Computed values

r2SCAN meta-GGA run on monoclinic Ga2Ca3Ge4 (C2/m) finished: imaginary part of the dielectric constant due to interband transitions at 3 eV = 26, imaginary part of the dielectric constant due to interband transitions at 5 eV = 7.4
r2SCAN meta-GGA run on tetragonal AgPt4Pd (P4/mmm) finished: σ_abs/V for a small spherical nanoparticle in water at λ = 400–700 nm = 13 μm²/μm³, σ_abs/V for a small spherical nanoparticle in water at λ = 700–1350 nm = 2.4 μm²/μm³
r2SCAN meta-GGA run on Pd4Ag3Te (I4/mmm) finished: density of states at the Fermi level with spin-orbit coupling = 0.42 per eV per atom
r2SCAN meta-GGA run on hexagonal Zn17Sm2 (P6_3/mmc) finished: mean atomic volume = 15.7 Å3/atom; vs measured: Zn17Sm2 (R-3m): volume 16.31 Å³/atom (diffraction)
r2SCAN meta-GGA run on tetragonal In4Pd5Sc (P4/mmm) finished: modulus of rigidity (G) = 35.5 GPa, Young's modulus E = 97.5 GPa, Poisson's ratio (μ) = 0.37, calculated density = 9.82 g/cm3, hydrostatic bulk modulus = 130 GPa, universal anisotropy index A^U = 2.0
r2SCAN+rVV10 shifted to the HSE06 gap run on rhombohedral BiNaTeS (R3m) finished: n(0) = 3.28, electronic contribution to the dielectric constant = 10.7, 589 nm refractive index = 4.17, Δn(λ → ∞) = 0.320, birefringence at a wavelength of 589 nm = 0.845, lowest photon energy with direct absorption coefficient α_dir ≥ 1 μm⁻¹ = 2.13 eV
r2SCAN meta-GGA run on trigonal TcAgLiCl6 (P-31c) finished: highest nuclear quadrupole resonance frequency of technetium = 0.044 MHz, electric field gradient (EFG) Vzz at chlorine nuclei = 15.4 ×10²¹ V/m², chlorine electric field gradient (EFG) asymmetry parameter = 0.41, abs(CQ) for Cl = 30.4 MHz, highest nuclear quadrupole resonance frequency of chlorine = 15.6 MHz
r2SCAN meta-GGA run on orthorhombic Sn3AgSr4 (Pmm2) finished: mean atomic volume = 34.6 Å3/atom
r2SCAN meta-GGA run on K3ReO5 (P3121) finished: formation energy from the elements = -1.99 eV/atom
r2SCAN meta-GGA run on ScTiGa2 (P4/mmm) finished: CIE L* = 74, a* = 1, CIELAB b* = -3, C* = 3
r2SCAN meta-GGA run on orthorhombic AlLiNa2P2 (Cmce) finished: hole mass along the a-axis = 0.54 m₀, c-axis hole mass mh,c = 0.64 m₀, mh* along b = 4.0 m₀
r2SCAN+rVV10 run on zinc blende silver iodide finished: bulk modulus divided by modulus of rigidity = 7.91, speed of longitudinal sound waves = 2.58 km/s, transverse elastic wave velocity vt = 0.85 km/s, Debye sound velocity vD = 0.97 km/s, ΘD = 88 K, minimum lattice thermal conductivity κ_min = 0.22 W m⁻¹ K⁻¹; vs measured: longitudinal speed of sound 2.28 km/s (B3, polycrystal), transverse speed of sound 0.86 km/s (B3, polycrystal), Debye temperature 134 K (zincblende)